Computed values

Q: What does r2SCAN meta-GGA give for ordered AlP0.5Sb0.5 (space group No. 156) (biaxially strained by +1% in the (0001) plane)?
A: The lowest optical phonon at the zone centre (negative if imaginary) is 76.86 cm⁻¹.

Task: estimate the MS2 result for BeKAs (space group No. 187).
Answer: energy of formation -0.5 eV/atom

Task: estimate the HSE06 hybrid DFT result for Pb2SrTl2Se4 (space group No. 12) (same cell size and shape as Cs2SrPb2Se4) (remark: without LO-TO splitting).
Answer: top optical phonon 167 cm-1

Q: What does r2SCAN meta-GGA give for MoLi3O3F3 (space group No. 146) (at 1.5 GPa)?
A: The change in volume is -2.118 %.

Q: What does r2SCAN meta-GGA give for AlCu (space group P6/mmm) (-1.2% uniaxial strain along [1-100])?
A: The density of states within about 0.2 eV of the Fermi level is 0.285 states/eV per atom, the energy relative to the unstrained cell is 0.805 meV/atom and the uniaxial stress, positive in tension is -1.481 GPa.

Q: What does DFT (PBEsol) give for hexagonal close-packed Lu (biaxially strained by +3% in the (11-20) plane)?
A: The volume is 29 Å³/atom.
In experiments on unstrained Lu (P63/mmc), the volume is 29.50 Å³/atom (diffraction).

Q: What does PET-MAD-S 1.6+D3(BJ) (machine-learned potential) give for K2S2O5 (space group P21/m) (remark: without LO-TO splitting)?
A: The top optical phonon is 1154 cm-1.

Task: estimate the LAK result for Al3Rh2IrRu3Ti3 (space group No. 44) (remark: doubtful: it includes the strain energy of another functional's geometry).
Answer: energy of mixing from TiRuRhAl and TiRuIrAl in the F-43m structure 0.740 meV/atom